According to optB88-vdW, a neutral titanium vacancy (V_{Ti}) in Ca2TiIr3 [No. 194] (36-atom cell) has a density of states within about 0.4 eV of the Fermi level of 0.690 states/eV per atom.
At the LDA level, Pt substituting for In in In2S3 [R-3c] (1 in 12) shows a calculated widest gap near the Fermi level of 0.381 eV and a calculated gap between filled and empty levels of 0.000 eV. When undoped In2S3 (beta, tetragonal, I41/amd) is measured, the band gap is 2.0 eV (single crystal, optical absorption).
At the LDA level, Cd substituting for Ge in β-MoGe2 [I4/mmm] (10% Cd) shows a density of states within about 0.4 eV of the Fermi level of 0.395 states/eV per atom.
According to DD-RSH-CAM, a germanium atom occupying an oxygen lattice site (Ge_{O}) in rhombohedral CdSnO3 (1 in 24) has a calculated widest gap near the Fermi level of 2.396 eV and a calculated gap between filled and empty levels of 1.082 eV. When undoped CdSnO3 (ilmenite, R-3) is measured, the band gap is 3.07 eV.
According to mBEEF, a titanium atom occupying a magnesium lattice site (Ti_{Mg}) in trirutile MgBi2O6 (1 in 4) has a calculated gap between filled and empty levels of 0.000 eV.
At the PBEsol level, the (100) surface of Y4InSe3 [No. 139] (8.7 Å film) shows a calculated band gap of 0.00 eV.
According to HSE06, Ba6Zn3InGe4 [No. 5] has a calculated band gap of 0.00 eV.
According to vdW-DF-C09, an arsenic atom occupying a titanium lattice site (As_{Ti}) in orthorhombic perovskite BaTiO3 (1 in 6) has a calculated widest gap near the Fermi level of 0.965 eV and a calculated gap between filled and empty levels of 0.000 eV. Experimentally, undoped BaTiO3 (perovskite) has a band gap of 3.4 eV (thermal gap (electron-hole ionisation enthalpy), extrapolated to 0 K).
At the PBEsol level, the (010) surface of Bi3InTe6 [No. 36] (7.6 Å film) shows an ionization energy of 5.06 eV.
According to PBEsol, the (001) surface of TiO2 [No. 62] (9.0 Å film) has an electron affinity of 3.99 eV. When TiO2 (rutile, P42/mnm) is measured, the electron affinity is 4 eV (single crystal, vacuum-reduced n-type, derived using Au work function 4.9 eV, Au Schottky barrier height).
At the HSE06 level, the neutral lutetium self-interstitial (Lu_{i}) in KLuW2O8 [No. 15] (48-atom cell) shows a calculated widest gap near the Fermi level of 3.688 eV and a calculated gap between filled and empty levels of 0.000 eV.
At the LDA level, a platinum atom occupying a lithium lattice site (Pt_{Li}) in RbLiCrO4 [No. 173] (1 in 6) (remark: doubtful: it includes the strain energy of another functional's geometry) shows a substitution energy of 5.38 eV.
According to r2SCAN+SOC, Sr2Ir2GaGe [No. 99] has a density of states within about 0.4 eV of the Fermi level of 0.465 states/eV per atom.
According to SCAN+rVV10, Cu2ZnSiS3Se [No. 8] (remark: doubtful: it includes the strain energy of another functional's geometry) has a formation energy of -0.63 eV per atom.
At the r2SCAN+SOC level, the (11-20) surface of Hf2S3 [R-3] (12.1 Å film) shows a work function of 4.37 eV.
According to PET-OMat-S (machine-learned potential), a neutral nitrogen vacancy (V_{N}) in LaN2 [No. 139] (24-atom cell, La-rich) has a formation energy of -1.50 eV.